Zn2SiSe4 (space group I-42m) by HSEsol → calculated direct gap Eg^dir 3.24 eV, crystallographic density Dx 4.82 g/cm³, signed distance to the hull of all other phases (positive above) 13 meV atom⁻¹
calcium tungsten oxide (CaW₂O₇) (space group No. 166) by HSE06 → calculated direct gap Eg^dir 5.98 eV, crystallographic density Dx 3.44 g/cm³, signed distance to the hull of all other phases (positive above) 37 meV atom⁻¹
emplectite BiCuS₂ by HSE06 → calculated direct gap Eg^dir 1.48 eV; vs measured: band gap = 1.65 eV (approximate value)
Ba2SrBN3 (space group P4/mmm) by HSE06 → calculated direct gap Eg^dir 1.84 eV
xenotime-type lutetium orthoarsenate by r²SCANh → calculated direct gap Eg^dir 5.80 eV, crystallographic density Dx 6.94 g/cm³, signed distance to the hull of all other phases (positive above) -225 meV atom⁻¹
beryllium indium aluminum telluride (BeInAlTe₄) (space group No. 82) by HSE06 → calculated direct gap Eg^dir 1.93 eV, crystallographic density Dx 5.12 g/cm³
triiron tetraoxide (space group No. 51) by r²SCAN+U → calculated direct gap Eg^dir 0.53 eV
niobium(V) oxynitride (space group No. 29) by r2SCAN → calculated direct gap Eg^dir 1.63 eV; vs measured: NbON (P21/c): optical gap = 2.1 eV (at an unstated temperature, on a film)
CdSiTe₃ (space group No. 12) by r²SCAN+rVV10 → calculated direct gap Eg^dir 1.23 eV
trilithium vanadate (space group No. 215) by r²SCAN+U → calculated direct gap Eg^dir 4.31 eV; vs measured: Li3VO4 (Pmn21): optical gap = 3.87 eV (single crystal, UV-visible transmission edge)
magnesium thorium selenide (MgThSe₃) (space group No. 62) by HSE06 → calculated direct gap Eg^dir 2.41 eV
potassium beryllium tin telluride (K₂BeSnTe₄) (space group No. 121) by HSE06 → calculated direct gap Eg^dir 1.72 eV
Bi₃AlTeCl₄ (space group No. 166) by HSE06 → calculated direct gap Eg^dir 1.79 eV
TlAl₂ClF₆ (space group No. 100) by HSE06 → calculated direct gap Eg^dir 4.99 eV
NaSbTe₂ (space group No. 166) by HSE06 → calculated direct gap Eg^dir 1.47 eV; vs measured: NaSbTe2 (alloy, Fm-3m): band gap = 0.47 eV
Gd₂MgGeO₆ (space group No. 14) by r2SCAN → calculated direct gap Eg^dir 4.98 eV